[optB88-vdW] Li2YScSe4 in P2/m, Hf substituting for Sc, 1 in 4 (remark: doubtful: it includes the strain energy of another functional's geometry): energy of substitution = 1.44 eV
[hybrid DFT (HSE06)] calcium platinum germanide Ca2Pt2Ge in Fdd2, #43, (100) face, 9.7 Å slab (remark: doubtful: it includes the strain energy of another functional's geometry): surface formation energy = 1.23 J/m2
[DFT (r2SCAN)] NiAs-type nickel polonide, (10-10) face, 14.4 Å slab: surface formation energy = 0.53 J/m2
[DFT (LDA)] Pt3Ni2Au in P4/mmm, (110) surface, 5.8 Å film (remark: doubtful: it includes the strain energy of another functional's geometry): surface formation energy = 2.60 J/m2
[AM05] epsilon-Ag3Sn: DOS near E_F (about ±0.4 eV) = 0.251 states/eV per atom
[SevenNet-l3i5 (machine-learned potential)] TlPtAsO6 in P312, #149: K_0 = 120 GPa
[r2SCAN-L] tin lead selenide SnPb3Se4 in Cm, #8 (remark: doubtful: it includes the strain energy of another functional's geometry): E_form = -0.60 eV per atom
[DFT (r2SCAN)] In2Al4N3P3 in P3m1, #156, neutral vacant N site (site 2 of 3), 48-atom supercell: computed widest band gap in the vicinity of the Fermi level = 0.285 eV
[DFT (r2SCAN)] Sc-Mo-Al compound Sc4MoAl3 in I4/mmm, #139, substitutional Ti on the Sc site, 5% Ti doping (remark: doubtful: the average over energy may be far from the value at the Fermi level itself, and can even change the other way): DOS near E_F (about ±0.4 eV) = 0.513 states/eV per atom
[DFT (PBEsol)] NpCuPO in P4/nmm, #129, neutral vacant Np site, 32-atom supercell: DOS near E_F (about ±0.4 eV) = 1.150 states/eV per atom, spin polarization near the Fermi level = 83.38 %, total spin magnetic moment of the cell = 18.31 μ_B, maximum spin magnetic moment on a single atom = 2.422 μ_B
[hybrid DFT (HSE06)] Y-Au-Ga compound Y3Au4Ga2 in C2/m, #12, (001) face, 7.7 Å slab (remark: doubtful: it includes the strain energy of another functional's geometry): surface formation energy = 1.10 J/m2
[r2SCAN+rVV10] PbSnS2 in P3m1, neutral Pb vacancy, 36-atom cell, from the pure elements: ΔE_f = 1.41 eV
[DFT (r2SCAN)] RbGaSbH in P3m1, #156, (11-20) face, 10.9 Å slab: surface formation energy = 0.39 J/m2
[hybrid DFT (HSE06)] lanthanum rhodium platinum silicide La2RhPt3Si4 in P-4m2, #115: K_0 = 159 GPa
[hybrid DFT (HSE06)] platinum digermanide in Pnnm, #58, (110) face, 8.5 Å slab (remark: doubtful: it includes the strain energy of another functional's geometry): surface formation energy = 1.03 J/m2
[BEEF-vdW] Sc-Zr-Zn compound ScZr2Zn6, (10-10)-cut slab, thickness ≈ 13 Å, indexed as {11-20} in the underlying hexagonal cell: DOS near E_F (about ±0.2 eV) = 0.995 states/eV per atom
[hybrid DFT (HSE06)] Sr2CuGaO3S in P4/nmm, (100) surface, 9.6 Å film: computed bandgap energy = 1.12 eV; vs expt.: bulk Sr2CuGaO3S (P4/nmm): band gap = 2.43 eV (powder, diffuse reflectance)
[MACE-MPA-0 (machine-learned potential)] SrZnF4 in C2/c, Ba substituting for Sr, 1 in 4: energy of substitution = 0.32 eV
[r2SCAN+rVV10] ZrTaSeTe3 in P3m1, #156, neutral Ta antisite on the Zr site, 24-atom host supercell, chemical potentials taken from the elemental phases: ΔE_f = 2.11 eV
[r2SCAN+D3(BJ)] calcium zirconium tantalum nitride Ca4Zr3TaN8 in R-3m, #166, substitutional P on the N site (next to 3 Ca and 3 Zr), 1/16 substitution: energy of substitution = 3.10 eV
[PET-OMat-S (machine-learned potential)] Ir-Ni-Ag compound IrNi6Ag5 in Immm, #71: E_form = 0.26 eV per atom
[r2SCAN+rVV10] ilmenite-type zinc metagermanate in R-3, #148, substitutional Ni on the Zn site, 1/8 substitution: energy of substitution = 0.96 eV
[SG4] Mg-Hf-Au compound Mg5HfAu6 in C2/m, #12, (100) face, 20.9 Å slab (remark: doubtful: it includes the strain energy of another functional's geometry): surface formation energy = 0.99 J/m2
[DFT (r2SCAN)] MgMn2Te4 in I41/amd, neutral Mg vacancy, 28-atom cell, from the pure elements: ΔE_f = 2.15 eV